Crystal & Symmetry & System & experiment & Method & Remark & Result \\
\hline
weissbergite (TlSbS2) & P-1 & - & - & r2SCAN+rVV10 & - & nearest-neighbour Sb–S distance 2.42 Å; nearest-neighbour Tl–S distance 3.03 Å \\
kyawthuite (bismuth antimonate) & - & - & - & DFT (r2SCAN) & - & Bi phonon band center 109 cm^-1; Sb phonon band center 239 cm^-1; O phonon band center 440 cm^-1 \\
BaSrMgTeO$_{6}$ & F$\bar{4}$3m, No. 216 & n-type conduction & - & r2SCAN + SOC & - & Seebeck coefficient (1e+18 cm⁻³ doping, 600 K) -462 μV K⁻¹; Seebeck coefficient (1e+19 cm⁻³ doping, 600 K) -267 μV K⁻¹; Seebeck coefficient (1e+20 cm⁻³ doping, 600 K) -103 μV K⁻¹ \\
Rb$_{2}$Ba$_{3}$Cu$_{2}$Sb$_{2}$S$_{10}$ & C2/m, No. 12 & - & - & r2SCAN+rVV10 & - & Rb phonon band center 70 cm^-1; Ba phonon band center 80 cm^-1; Cu phonon band center 117 cm^-1; Sb phonon band center 127 cm^-1; S phonon band center 212 cm^-1 \\
NiPt$_{3}$Si$_{4}$ & P2$_{1}$/m, No. 11 & calculated at 600 K & - & DFT (r2SCAN) & - & cubic-to-harmonic force ratio in percent at classical thermal displacements 26; percent 4-phonon contribution to τ⁻¹ of heat-carrying phonons 14; coherence contribution to lattice thermal conductivity in percent 11 \\
Sc(NH$_{3}$)Cl$_{3}$ & P$\bar{1}$, No. 2 & - & - & r2SCAN and r2SCAN+rVV10 & - & static dielectric constant 5.7 \\
La3AuSnS7 & P63 & - & - & DFT (r2SCAN) & - & frequency of the strongest IR mode 182 cm^-1; band strength A of the most intense IR absorption 1491 km/mol; sum of infrared (IR) band intensities 5038 km/mol; highest longitudinal-optic (LO) polar mode frequency 396 cm^-1 \\
Eu$_{2}$PI & R$\bar{3}$m, No. 166 & - & - & r2SCAN+rVV10 & without LO-TO splitting & top zone-centre optical mode 228 cm^-1 \\
Nd$_{2}$HgO$_{4}$ & C2/m, No. 12 & calculated at 300 K & - & DFT (r2SCAN) & - & median mean free path of heat-carrying phonons 79 nm; thermal-conductivity-weighted median phonon group velocity 2.2 km/s; median heat-carrier lifetime 33 ps \\
Ag$_{2}$InF$_{5}$ & Cmcm, No. 63 & - & - & hybrid DFT (HSE06) & - & high-frequency dielectric constant ε$_{∞}$ 2.34; real part of the refractive index 1.53; birefringence 0.044; normal-incidence reflectivity from ε$_{∞}$ 0.044; electronic polarizability α$_{e}$ 10.2 Å³ per formula unit \\
ordered SnSe$_{0.5}$S$_{0.5}$ & Pmn2$_{1}$, No. 31 & - & - & r2SCAN and r2SCAN+rVV10 & - & highest linear electro-optical (Pockels) coefficient 3.93 pm/V; maximum n³r 195 pm/V; max. EO figure of merit n³r/ε$_{r}$ (ε$_{r}$ parallel to the field) 7.19 pm/V \\
Sr$_{2}$Ga$_{2}$S$_{5}$ & Pbca, No. 61 & calculated at 600 K & - & DFT (r2SCAN) & - & phonon thermal conductivity along the a axis 0.98 W/(m·K); lattice thermal conductivity along the b axis 0.75 W/(m·K); lattice thermal conductivity along [001] 1.0 W/(m·K) \\
Mg$_{2}$InSbO$_{6}$ & R3, No. 146 & - & - & DFT (r2SCAN) & - & ω$_{max}$ 729 cm^-1; ω$_{LO}$,max at Γ 729 cm^-1; average phonon frequency 384 cm^-1; Debye temperature Θ$_{D}$ based on the mean phonon frequency ⟨ω⟩ 737 K; largest phonon band gap 36 cm^-1; vibrational zero-point energy 71.4 meV per atom \\
Sr(BrO$_{3}$)$_{2}$·H$_{2}$O & C2/c, No. 15 & - & - & DFT (r2SCAN) & - & frequency of the strongest IR mode 3639 cm^-1; band strength A of the most intense IR absorption 1408 km/mol; sum of infrared (IR) band intensities 5942 km/mol; highest longitudinal-optic (LO) polar mode frequency 3659 cm^-1 \\
SrZn(SO$_{4}$)$_{2}$ & R$\bar{3}$, No. 148 & - & - & DFT (r2SCAN) & - & highest longitudinal-optic (LO) polar mode frequency 1207 cm^-1 \\
Cd$_{3}$BeTe$_{4}$ & I$\bar{4}$2m, No. 121 & n-type conduction & - & HSE06 + SOC & - & Seebeck coefficient (1e+18 cm⁻³ doping, 600 K) -326 μV K⁻¹; Seebeck coefficient (1e+19 cm⁻³ doping, 600 K) -148 μV K⁻¹; Seebeck coefficient (1e+20 cm⁻³ doping, 600 K) -57 μV K⁻¹ \\
Mg$_{2}$CdZn$_{2}$Te$_{5}$ & I$\bar{4}$m2, No. 119 & - & - & r2SCAN+rVV10 and r2SCAN & - & peak electromechanical coupling k² of the shear thickness mode 0.4 %; highest transverse thin-film piezoelectric coefficient e$_{31}$,f 0.08 C m⁻²; largest piezoelectric energy harvesting (PEH) figure of merit 0.1 GPa \\
spinel Tm$_{2}$CdS$_{4}$ & - & - & - & DFT (r2SCAN) & - & √⟨u²⟩ per Cartesian component for Tm at 298 K 0.096 Å; √⟨u²⟩ per Cartesian component for Cd at 298 K 0.107 Å; √⟨u²⟩ per Cartesian component for S at 298 K 0.096 Å \\
Ba7MnFe6F34 & C2/m & - & volume 15.23 Å³/atom (diffraction) & r2SCAN+U & - & atomic volume 15.3 Å³/atom \\
ordered Ga$_{0.5}$Al$_{0.5}$P & R3m, No. 160 & Ga 2p3/2 XPS peak & - & hybrid DFT (HSE06) & - & binding energy with respect to the top of the valence band 1113.27 eV \\
C2A (Ca$_{2}$Al$_{2}$O$_{5}$) & Fmmm, No. 69 & - & - & DFT (r2SCAN) & - & constant-volume specific heat (Cv, 298 K) 0.760 J/g·K \\
AgNiAuO4 & Imma & - & - & r2SCAN+U & - & average phonon frequency 305 cm^-1; Debye temperature Θ$_{D}$ based on the mean phonon frequency ⟨ω⟩ 586 K; largest phonon band gap 0 cm^-1; vibrational zero-point energy 56.8 meV per atom; constant-volume specific heat (Cv, 298 K) 0.332 J/g·K \\
Co$_{2}$AlSi$_{2}$ & P$\bar{3}$m1, No. 164 & - & - & DFT (r2SCAN) & - & ρ (I ∥ a) at 300 K 7.6 μΩ-cm; resistivity parallel to c at 300 K 11 μΩ-cm \\
gadolinium chromium borate (GdCr$_{3}$(BO$_{3}$)$_{4}$) & R32, No. 155 & calculated at 300 K & - & r2SCAN+U & - & upper cut-off frequency enclosing 50% of the integrated spectral thermal conductivity κ(ω) for 100 nm grains 119 cm^-1; upper cut-off frequency enclosing 90% of the integrated spectral thermal conductivity κ(ω) for 100 nm grains 287 cm^-1 \\
K2Se2O7 & C2/c & - & - & DFT (r2SCAN) & - & percentage change in lattice constant a for a volume change of 1% 0.35; relative change in lattice constant b (%) for a volume expansion of 1% 0.35; percent c-axis strain at 1% volumetric strain 0.28 \\
Sr$_{4}$SnS$_{5}$ & I4, No. 79 & - & - & r2SCAN+rVV10 and r2SCAN & signs depend on the cell's orientation & d$_{14}$ 5.9 pC/N; d$_{15}$ -4.9 pC/N; d$_{31}$ -0.1 pC/N; d$_{33}$ -1.5 pC/N \\
BaSrGeO$_{4}$ & P2$_{1}$2$_{1}$2$_{1}$, No. 19 & calculated at 300 K & - & DFT (r2SCAN) & - & median mean free path of heat-carrying phonons 9.5 nm; thermal-conductivity-weighted median phonon group velocity 2.3 km/s; median heat-carrier lifetime 3.3 ps \\
ordered W$_{0.5}$Mo$_{0.5}$S$_{2}$ & Amm2, No. 38 & - & - & HSE06 + SOC & - & intrinsic conductivity normalised by the relaxation time τ at 900 K 0.00084 ×10¹⁸ per Ω m s \\
zinc indium telluride (ZnIn$_{2}$Te$_{4}$) & I$\bar{4}$, No. 82 & holes & - & r2SCAN + SOC & - & maximum PF/τ at 300 K 6.1 ×10¹⁰ W/(m K² s); maximum PF/τ at 600 K 18 ×10¹⁰ W/(m K² s); maximum PF/τ at 900 K 34 ×10¹⁰ W/(m K² s) \\
SrBOF$_{3}$ & P2$_{1}$/c, No. 14 & - & - & DFT (r2SCAN) & - & √⟨u²⟩ per Cartesian component for Sr at 0 K 0.043 Å; √⟨u²⟩ per Cartesian component for B at 0 K 0.052 Å; √⟨u²⟩ per Cartesian component for O at 0 K 0.056 Å; √⟨u²⟩ per Cartesian component for F at 0 K 0.063 Å \\
yttrium molybdate (Y$_{2}$Mo$_{3}$O$_{12}$) & Pba2, No. 32 & holes & - & r2SCAN + SOC & The holes are so heavy that they may hop rather than move in bands, which the calculation assumes & Seebeck coefficient (1e+18 cm⁻³ doping, 300 K) 816 μV K⁻¹; Seebeck coefficient (1e+19 cm⁻³ doping, 300 K) 618 μV K⁻¹; Seebeck coefficient (1e+20 cm⁻³ doping, 300 K) 420 μV K⁻¹; Seebeck coefficient (1e+21 cm⁻³ doping, 300 K) 224 μV K⁻¹ \\
BaGe$_{7}$P$_{12}$ & R$\bar{3}$, No. 148 & calculated at 600 K & - & DFT (r2SCAN) & - & phonon thermal conductivity along the a axis 1.9 W/(m·K); lattice thermal conductivity along the b axis 1.9 W/(m·K); lattice thermal conductivity along [001] 1.6 W/(m·K) \\